At the PET-OMat-S (machine-learned potential) level, a two-dimensional (2D) nanosheet of molybdenum ditelluride (MoTe₂) (biaxially strained in plane by +1%) shows an E_strain of 2.380 meV/atom and a mean in-plane 2D stress (positive = tensile) of 1.016 N/m.
According to PET-OMat-S (machine-learned potential), Ta2VN3 (space group P-6) has a bulk modulus B of 282 GPa.
According to rigid-ion Morse (force field), rhombohedral magnesium titanate (MgTiO₃) (space group R3m) has a V/N of 11.4 Å^3/atom. Measurements on MgTiO3 (R-3) find a volume of 10.25 Å³/atom (diffraction).
According to DFT-PBE, Li3SrInTe4 (space group P-43m) has a CBM effective mass of 0.28 m0.
According to PET-OMat-S (machine-learned potential), rhombohedral ordered FeGe₀.₂₅Si₀.₇₅ (space group R3) has a lowest optical phonon frequency at Γ (imaginary shown as negative) of 171.4 cm^-1.
At the DFT (LDA) level, L10 NiFe ((001)-plane biaxial strain: +2%, cell clamped out of plane) shows a density of states within about 0.2 eV of the Fermi energy of 0.666 states/eV per atom, a mean Fermi speed of 4.418 10⁵ m/s, a spin polarization around the Fermi energy of -33.24 %, a largest on-site spin moment of 2.525 μ_B, an E_strain of 11.19 meV/atom and a half-trace of the in-plane stress tensor (compression negative) of 9.075 GPa. When unstrained Fe0.5Ni0.5 (alloy, Fm-3m) is measured, the ordered moment is 2.54 μB (single crystal, for Fe, 300 K, disordered, neutron scattering).
According to GFN1-xTB (tight binding), hexagonal NbSSe (space group P6̄m2) (+1.5% strain applied along the [0001] axis) has a V/N of 16.4 Å^3/atom.
According to DFT-r2SCAN, gallium arsenide (GaAs) has a computed direct gap Eg,dir of 0.959 eV. Experimentally, it has a band gap of 1.43 eV (sphalerite, at Γ).
According to WC, rhombohedral LuAgS₂ (space group R3̄m) has a formation energy of -1.28 eV/atom.
According to HSE06@PBE, KNbO3 (space group P4mm) (-1% uniaxial strain along [100]) has a computed direct gap Eg,dir of 4.387 eV.
At the DFT-PBEsol level, trigonal PtVTe₄ (space group P3̄m1) shows a density of states within about 0.2 eV of the Fermi energy of 0.618 states/eV per atom, a spin polarization around the Fermi energy of 65.66 % and a largest on-site spin moment of 1.675 μ_B.
At the PET-OMat-S (machine-learned potential) level, ilmenite-type zinc metastannate ((0001) plane strained biaxially by +2%) shows a lowest optical phonon frequency at Γ (imaginary shown as negative) of 96.78 cm^-1.
At the rigid-ion Morse (force field) level, cubic barium titanate ((001) plane strained biaxially by +0.8%) shows an E_strain of 1.038 meV/atom and a half-trace of the in-plane stress tensor (compression negative) of 1.603 GPa.
According to PET-OMAD-S (machine-learned potential), Ag6CSe (space group P-6m2) (remark: without LO-TO splitting) has a highest Γ-point phonon frequency of 488 cm^-1.
At the DFT-r2SCAN level, monoclinic Ge₂BiSbTe₅ (space group Cm) ((001) plane strained biaxially by -0.75%) shows a V/N of 32.4 Å^3/atom.
According to DFT-PBE, rhombohedral Zn₃CdMgS₅ (space group R3m) has a V/N of 21.9 Å^3/atom.
At the GFN1-xTB (tight binding) level, orthorhombic Ru₃TiO₈ (space group Immm) shows a V/N of 10.3 Å^3/atom.
According to DFT-PBEsol, κ-Fe3AlC (space group Pm-3m) (-0.75% uniaxial strain along [001]) has a density of states within about 0.2 eV of the Fermi energy of 1.033 states/eV per atom, a spin polarization around the Fermi energy of -47.42 %, a largest on-site spin moment of 1.013 μ_B, an E_strain of 0.914 meV/atom and a σ (uniaxial, tension positive) of -3.445 GPa.
At the SevenNet-l3i5 (machine-learned potential) level, trigonal ordered Cd₀.₂₅Zn₀.₇₅Te (space group P3m1) shows a V/N of 31.3 Å^3/atom.
At the PET-OMAD-S+D3(BJ) (machine-learned potential) level, SiS2 (space group P21/c) (+1% biaxial strain in the (100) plane) shows a V/N of 21.2 Å^3/atom. In experiments on unstrained SiS2 (I-42d), the volume is 21.34 Å³/atom (diffraction).
At the HSE06@PBE level, tetragonal tin disulfide (SnS₂) (space group I4̄2d) ((100) plane strained biaxially by -1.5%) shows a computed band gap of 2.58 eV. Measurements on unstrained SnS2 (berndtite, P-3m1) find a band gap of 2.1 eV.
At the DFT-PBE level, monoclinic cadmium metastannate (CdSnO₃) (space group Cm) ((100) plane strained biaxially by -1%) (remark: doubtful) shows a hole effective mass (harmonic mean over directions) of 0.405 m0.
At the revPBE level, monoclinic NiFeO₂ (space group C2/m) ((100) plane strained biaxially by +2%) shows a largest on-site spin moment of 3.536 μ_B, an E_strain of 4.998 meV/atom and a half-trace of the in-plane stress tensor (compression negative) of 3.176 GPa.
At the optB88-vdW level, trigonal MoNb₂TiN₄ (space group P3m1) ((112̄0) plane strained biaxially by +1%) shows a computed band gap of 0.00 eV.
According to DFT (LDA), GeSi2O6 (space group C222) (+1% uniaxial strain along [001]) has an E_strain of 0.301 meV/atom and a σ (uniaxial, tension positive) of 0.788 GPa.
At the MACE-MPA-0 (machine-learned potential) level, trigonal Zn₃Cd₂MgO₆ (space group P3m1) shows a V/N of 13.8 Å^3/atom.
At the PET-OMAD-S+D3(BJ) (machine-learned potential) level, rhombohedral GaInSeTe (space group R3m) ((0001) plane strained biaxially by +3%) shows an E_strain of 12.89 meV/atom and a half-trace of the in-plane stress tensor (compression negative) of 2.336 GPa.
At the DFT-PBE level, rhombohedral ordered Ge₀.₇₅Si₀.₂₅ (space group R3̄m) ((0001) plane strained biaxially by +1.5%) (remark: without LO-TO splitting) shows a highest Γ-point phonon frequency of 446 cm^-1.
According to DFT (LDA), SrAl2SnO6 (space group I-42m) has a CBM effective mass of 0.34 m0.
At the MACE-MPA-0 (machine-learned potential) level, cubic TaYCaBaO₆ (space group F4̄3m) shows a formation energy of -3.22 eV/atom.
According to DFT (LDA), monoclinic ordered Ge₀.₅Si₀.₅O₂ (space group P2₁) (at p = 8 GPa) has a CBM effective mass of 0.49 m0.
At the vdW-DF-cx level, monoclinic ordered Ga₀.₅Al₀.₅Sb (space group Cm) shows a CBM effective mass of 0.03 m0.